DFT results

When Nb3Sn (Pm-3n) is measured, the volume is 18.49 Å³/atom (diffraction). With r²SCAN, we obtain for A15 niobium-tin a volume per atom of 18.6 Å³/atom.
With r²SCAN, we obtain for L12 Mn3Ge (space group Pm-3m) a volume per atom of 13.9 Å³/atom.
Measurements on Ba2P2Se6 (P21/c) find a volume of 28.68 Å³/atom (diffraction). Calculations on Ba2P2Se6 (space group P21/c) with r²SCAN yield a volume per atom of 29.6 Å³/atom.
Calculations on Ge$_2$Te$_3$ (space group C2) with r²SCAN yield a volume per atom of 36.0 Å³/atom.
Experiment gives Ti5Te4 (I4/m) a volume of 21.65 Å³/atom (diffraction). Calculations on Ti$_5$Te$_4$ (space group I4/m) with vdW-DF-cx yield a volume per atom of 20.8 Å³/atom.
Calculations on SnBeCu$_2$Te$_4$ (space group I$\bar{4}$2m) with r²SCAN yield a volume per atom of 27.2 Å³/atom.
Calculations on ordered Hg$_{0.75}$Zn$_{0.25}$Te (space group I$\bar{4}$2m) with r²SCAN yield a volume per atom of 33.6 Å³/atom.
With r²SCAN, we obtain for MgLiH$_3$ (space group R3c) a volume per atom of 9.4 Å³/atom.
Calculations on VLiOF$_3$ (space group P2$_1$) with r²SCAN+U yield a volume per atom of 11.6 Å³/atom.
With r²SCAN, we obtain for SnPtMg (space group F$\bar{4}$3m) a volume per atom of 20.8 Å³/atom.
With r²SCAN, we obtain for Co$_{12}$BaSi$_6$ (space group R$\bar{3}$m) (NSP calculation) a volume per atom of 12.9 Å³/atom.
In experiments on Na2CrF4 (P21/c), the volume is 12.92 Å³/atom (diffraction). With HSE, we obtain for Na2CrF4 (space group P21/c) a volume per atom of 13.0 Å³/atom.